DFT results

According to PBE, LiTa2W2B5 (#2) has a total magnetic moment per atom of 0.00 Bohr magnetons per atom. At the r²SCAN+rVV10 level, NaFe2F6 (#8) shows a maximum local magnetic moment of 3.73 Bohr magnetons, a magnetic polarization J of 0.00 T and a magnitude of the spin polarization at the Fermi level of 4 %. At the r²SCAN level, PbF3 (#132) shows a bulk modulus B of 62 GPa. At the r²SCANh level, Li5SbS (#123) shows a calculated bandgap of 1.44 eV. According to r²SCAN, ThV2O6 (C2/m) has a ρ of 6.27 g/cm³, a formation energy with respect to competing phases of 48 meV atom⁻¹ and a cohesive energy of 6.70 eV atom⁻¹. At the r²SCAN level, Mn6Co6BP5 (#6) shows a ρ of 7.10 g/cm³, a formation energy with respect to competing phases of 21 meV atom⁻¹, a cohesive energy of 4.51 eV atom⁻¹ and a density of states at the Fermi level of 0.33 per eV per atom. According to r²SCAN, Ni3Sb2S2 (#12) has an E_form of -0.33 eV atom⁻¹. When ReO3 (Pm-3m) is measured, the shear modulus is 125.76 GPa (cubic, 293 K, Hill average from single-crystal elastic constants, resonance). At the r²SCAN level, cubic rhenium trioxide shows a shear modulus μ of 139 GPa and a tensile modulus of 355 GPa. At the r²SCAN level, Cs2CuO2 (#135) shows a ρ of 5.16 g/cm³, a formation energy with respect to competing phases of 159 meV atom⁻¹ and a cohesive energy of 3.19 eV atom⁻¹. At the r²SCAN level, MgIrAs (#129) shows an average volume per atom of 17.1 Å³/atom. As measured, Li2MgSnSe4 (orthorhombic diamond-like, Pmn21) has a band gap of 2.62 eV (powder, 300 K, UV-vis-NIR diffuse reflectance). According to HSE06, Li2MgSnSe4 (#82) has a calculated smallest direct band-gap energy Eg,dir of 2.81 eV. At the r²SCAN level, RbNa3O2 (P4/nmm) shows an average volume per atom of 15.8 Å³/atom. According to HSE06, diborane (B2H6) (#14) has a calculated bandgap of 6.85 eV. At the r²SCAN level, CsAgH2 (I4/mcm) shows a ρ of 4.34 g/cm³, a formation energy with respect to competing phases of 10 meV atom⁻¹ and a cohesive energy of 2.18 eV atom⁻¹. Experiment gives Ag2HgI4 (I-4) a volume of 36.01 Å³/atom (diffraction). According to HSE06+D3, Ag2HgI4 (I-4) has an average volume per atom of 34.9 Å³/atom. According to HSE06, CaAu2F12 (#115) has a calculated bandgap of 3.79 eV. According to r²SCAN, chalcopyrite AuInSe2 has a total magnetic moment per atom of 0.00 Bohr magnetons per atom. According to r²SCAN+U, Ba2FeRuO6 (#225) has a total magnetic moment per atom of 0.00 Bohr magnetons per atom. At the PBE level, CsNaO (#129) shows a total magnetic moment per atom of 0.00 Bohr magnetons per atom. According to HSEsol, CsAg3S2 (#164) has a calculated bandgap of 2.89 eV. At the r²SCAN+rVV10 level, KNaPo2 (#194) shows a ρ of 5.04 g/cm³ and a cohesive energy of 2.47 eV atom⁻¹. According to HSE06, PtSnBr6 (R3) has a calculated smallest direct band-gap energy Eg,dir of 1.88 eV. According to PBE, V2Rh4GeAs (#123) has an average volume per atom of 14.0 Å³/atom. Measurements on VB2 (P6/mmm) find a density of 5.1 g/cm³ (hexagonal, X-ray) and a cohesive energy of 438.2 kcal/mol (derived from the formation enthalpy). According to r²SCAN, AlB2-type VB2 (P6/mmm) has a ρ of 5.18 g/cm³, a formation energy with respect to competing phases of -61 meV atom⁻¹, a cohesive energy of 6.46 eV atom⁻¹ and a density of states at the Fermi level of 0.39 per eV per atom. At the r²SCAN+rVV10 level, Sc2CO (#166) shows an E_form of -2.17 eV atom⁻¹. According to rev-vdW-DF2, As2SeS2 (#15) has a ρ of 3.98 g/cm³ and a formation energy with respect to competing phases of 77 meV atom⁻¹. At the r²SCAN level, UPtAs (#164) shows a total magnetic moment per atom of 0.00 Bohr magnetons per atom. At the HSE06 level, KCu2TaSe4 (#40) shows a calculated smallest direct band-gap energy Eg,dir of 2.51 eV. According to PET-OMATPES, in a cluster expansion on structures that the potential relaxed and DFT didn't, Cu6NiS7 (#146) (pair: Cu Ni) has a cluster-expansion antisite content at 1000 K based on a machine-learning force field of 85.6 % and a cluster-expansion ordering energy based on a machine-learned interatomic potential of 3 meV atom⁻¹. According to r²SCAN, CaCO2(SO4) (#15) has an average volume per atom of 13.6 Å³/atom. At the optB86b-vdW level, Pt2Te3 (Pmmn) shows a ρ of 9.03 g/cm³, a formation energy with respect to competing phases of 237 meV atom⁻¹ and a density of states at the Fermi level of 0.27 per eV per atom. According to r²SCAN, KCuZrF7 (#63) has an E_form of -3.23 eV atom⁻¹.